YRe<sub>2</sub> (space group Fd-3m, cubic) / r2SCAN meta-GGA / magnetic moment: 0.00 Bohr magnetons per atom
Mn2Ga5 (space group P4/mbm) / r2SCAN meta-GGA (remark: the magnetic order is undecided) / magnetic moment: 0.73 Bohr magnetons per atom; vs observed: saturation moment per atom = 0.3871 μB (magnetisation measurement)
K2SeAt6 (space group P4/mnc) / r2SCAN+rVV10 / heat of formation: -0.61 eV/atom
ordered Ba<sub>0.5</sub>Sr<sub>0.5</sub>PSe<sub>3</sub> (space group P2<sub>1</sub>) / HSEsol / magnetic moment: 0.00 Bohr magnetons per atom
RhNbO4 (space group Cmcm) / r2SCAN meta-GGA / mass per unit volume: 6.48 g/cc / formation energy ΔE<sub>cp</sub> relative to the most competing phases: 32 meV atom⁻¹ / atomization energy per atom: 5.91 eV/atom
BaPdZnAs2 (space group I4/mmm) / DFT (PBE) / mass per unit volume: 6.56 g/cc / formation energy ΔE<sub>cp</sub> relative to the most competing phases: 45 meV atom⁻¹ / atomization energy per atom: 3.23 eV/atom / density of states at the Fermi level: 0.31 per eV per atom
LiCoMoCl<sub>6</sub> (space group Pnn2, orthorhombic) / r2SCAN+rVV10 / magnetic moment: 0.00 Bohr magnetons per atom
CeIrAl<sub>4</sub> (space group Cmcm, orthorhombic) / r2SCAN meta-GGA / V/N: 18.9 A^3/atom
CrTiO<sub>3</sub> (space group R3c, rhombohedral) / DFT (PBE) / magnetic moment: 0.40 Bohr magnetons per atom
LiLaSi<sub>2</sub>O<sub>6</sub> (space group C2/c, monoclinic) / r2SCAN meta-GGA / mass per unit volume: 4.18 g/cc / formation energy ΔE<sub>cp</sub> relative to the most competing phases: 64 meV atom⁻¹ / atomization energy per atom: 6.32 eV/atom
BaMn(TeO3)2 (space group R-3) / r2SCAN+U / V/N: 17.0 A^3/atom
Zr<sub>6</sub>FeSb<sub>2</sub> (space group P-62m, hexagonal) / r2SCAN meta-GGA / heat of formation: -0.55 eV/atom
GeSi2O6 (space group I-42d) / HSE06 hybrid DFT / calculated band gap E<sub>g</sub>: 7.07 eV
ErFeO3 (space group Pnma) / r2SCAN+U / mass per unit volume: 8.14 g/cc / formation energy ΔE<sub>cp</sub> relative to the most competing phases: -16 meV atom⁻¹; vs observed: density = 8.069 g/cm³ (single crystal, X-ray density, X-ray diffraction)
zincblende BeS (space group F-43m, cubic) / HSE06 hybrid DFT / calculated direct band gap: 6.81 eV / mass per unit volume: 2.38 g/cc / formation energy ΔE<sub>cp</sub> relative to the most competing phases: -1197 meV atom⁻¹; vs observed: density = 2.36 g/cm³ (ZnS type)
NH<sub>3</sub> phase I (space group P2<sub>1</sub>3, cubic) / r2SCAN meta-GGA / mass per unit volume: 0.90 g/cc / formation energy ΔE<sub>cp</sub> relative to the most competing phases: -318 meV atom⁻¹ / atomization energy per atom: 3.29 eV/atom; vs observed: density = 0.817 g/cm³ (solid, 195.4 K, solid at melting point)